Au (space group Im-3m) was studied in DFT (PBEsol), where its volume equals 17.0 Å³ per atom. Measurements on Au (Fm-3m) find a volume of 16.96 Å³/atom (diffraction). Within DFT (r2SCAN), strontium hafnium zirconium oxide (Sr₃Hf₂ZrO₉) (space group P4/mmm) is found to have a volume of 14.0 Å³ per atom. M'-type LuTaO₄ (+1% strain applied along the [010] axis) was studied in DFT (PBEsol), where its volume equals 11.9 Å³ per atom. In experiments on unstrained LuTaO4 (P2/c), the volume is 11.92 Å³/atom (diffraction). Within TPSS, zinc-blende GaP is found to have a volume of 20.6 Å³ per atom. Experimentally, it has a volume of 20.24 Å³/atom (diffraction). Within PET-OMat-S (machine-learned potential), niobium vanadium nitride (Nb₄VN₅) (space group P6̄m2) (-1% (0001) biaxial strain) is found to have a volume of 10.5 Å³ per atom. Within MACE-MPA-0+D3(BJ) (machine-learned potential), Hf₂ZrSSe₅ (space group P3m1) (+1.6% (0001) biaxial strain) is found to have a volume of 24.5 Å³ per atom. CeOS (space group F4̄3m) was studied in DFT (PBE), where its volume equals 19.3 Å³ per atom. Fe3Sn (space group P63/mmc) (spins alternating (0001) planes) was studied in BLYP, where its volume equals 14.8 Å³ per atom. When Fe3Sn (P63/mmc) is measured, the volume is 13.98 Å³/atom (diffraction). Within PET-OMat-S (machine-learned potential), Ca₂ZrMnBi₄ intermetallic (space group P4̄m2) is found to have a volume of 28.6 Å³ per atom. Within PET-OMAD-S (machine-learned potential), elpasolite Na₂LiAlH₆ (+1% strain applied along the [110] axis) is found to have a volume of 9.7 Å³ per atom. Within DFT (PBEsol), LiBO2 (space group P21/c) (at 2 GPa) is found to have a volume of 8.7 Å³ per atom. In the lab, LiBO2 (P21/c) at ambient pressure shows a volume of 9.26 Å³/atom (diffraction). Within DFT (PBEsol), gallium aluminum arsenide (Ga₂AlAs₃) (space group Imm2) is found to have a volume of 23.0 Å³ per atom. Within DFT (PBE), titanium molybdenum carbide (Ti₂Mo₂C₃) (space group R3m) (+2% (0001) biaxial strain) is found to have a volume of 11.8 Å³ per atom. cubic perovskite CaSnO3 (space group Pm-3m) was studied in DFT (PBEsol), where its volume equals 13.0 Å³ per atom. As measured, it has a volume of 10.97 Å³/atom (diffraction). K3CrF7 (space group P4/mbm) was studied in SevenNet-l3i5 (machine-learned potential), where its volume equals 16.6 Å³ per atom. Within SevenNet-l3i5 (machine-learned potential), barium strontium titanium oxide (BaSr₂Ti₃O₉) (space group P4/mmm) is found to have a volume of 12.6 Å³ per atom. Ag4ClI3 (space group P3m1) (+1% uniaxial strain along [11-20]) was studied in PET-MAD-S 1.6+D3(BJ) (machine-learned potential), where its volume equals 30.2 Å³ per atom. tantalum niobium nitride (Ta₂NbN₃) (space group P6̄2c) was studied in DFT (PBEsol), where its volume equals 11.2 Å³ per atom. TiSiO4 (space group F-43m) was studied in DFT (PBEsol), where its volume equals 20.6 Å³ per atom. silver palladium oxide (Ag₂PdO₂) (space group Immm) (at 8 GPa) was studied in PET-OMat-S (machine-learned potential), where its volume equals 13.1 Å³ per atom. Measurements on Ag2PdO2 (Immm) at ambient pressure find a volume of 13.56 Å³/atom (diffraction). wurtzite SiGe was studied in DFT (PBE), where its volume equals 21.9 Å³ per atom. Within DFT (LDA), strontium magnesium rhenium oxide (Sr₂MgReO₆) (space group Fm3̄m) (remark: doubtful) is found to have a volume of 11.8 Å³ per atom. As measured, Sr2MgReO6 (I4/mmm) has a volume of 12.30 Å³/atom (diffraction). Within SevenNet-0 (machine-learned potential), ZrTaMn intermetallic (space group Imma) (remark: doubtful: it relaxed to a cell whose proportions differ from the given one's by over 8%) is found to have a volume of 17.2 Å³ per atom. Within DFT (LDA), VZn₂Al intermetallic (space group P4/mmm) (-1% (100) biaxial strain) is found to have a volume of 13.0 Å³ per atom. Within DFT (PBE), tantalum niobium nitride (TaNbN) (space group P3m1) is found to have a volume of 13.7 Å³ per atom. Within DFT (r2SCAN), cubic perovskite CaTiO₃ is found to have a volume of 11.5 Å³ per atom. In the lab, CaTiO3 (Pnma) shows a volume of 11.18 Å³/atom (diffraction). Within DFT (PBE), hexagonal WSi₂ (space group P6₂22) is found to have a volume of 13.6 Å³ per atom. As measured, WSi2 (I4/mmm) has a volume of 13.48 Å³/atom (diffraction). AlB3N4 (space group Pmm2) (at 1.5 GPa) was studied in DFT (LDA), where its volume equals 9.3 Å³ per atom. Within DFT (PBEsol), Al₅As₄Sb (space group R3m) is found to have a volume of 24.1 Å³ per atom. Within DFT (PBE), SiSn (space group P-3m1) is found to have a volume of 27.6 Å³ per atom. AuIn₂Sn₂ intermetallic (space group C2/c) (+1.2% strain applied along the [001] axis) was studied in PET-OMat-S (machine-learned potential), where its volume equals 26.0 Å³ per atom. Within DFT (r2SCAN), Mg₃SSeTe (space group P3m1) is found to have a volume of 27.2 Å³ per atom.